palladium (Pd) (space group No. 225), (001) biaxial strain, ε = -2%
functional: r²SCAN
average volume per atom: 14.8 Å³/atom
measured: unstrained Pd (Fm-3m): volume = 14.75 Å³/atom (diffraction)

half-Heusler TiPtSn (space group F-43m)
functional: GGA-PBEsol
bulk modulus B_0: 152 GPa

W₃Re₂ (space group No. 166)
functional: SevenNet-l3i5 (machine-learned potential)
isotropic shear modulus μ (Hill approximation): 89.40 GPa
Young's modulus (Voigt–Reuss–Hill average): 246.5 GPa
elastic stiffness coefficient c11: 527.7 GPa
elastic stiffness coefficient c12: 273.7 GPa
elastic stiffness coefficient c13: 222.6 GPa
elastic stiffness coefficient c33: 558.0 GPa

3C-silicon carbide (space group No. 216), under 20 GPa
functional: SCAN
average volume per atom: 9.5 Å³/atom
measured: SiC (F-43m) at ambient pressure: volume = 10.35 Å³/atom (diffraction)